First-principles data

With MACE-MPA-0 (machine-learned potential), we obtain for hexagonal NiSb (-1% biaxial strain parallel to (0001)) a volume of 18 Å^3/atom. When unstrained NiSb (P63/mmc) is measured, the volume is 17.22 Å³/atom (diffraction).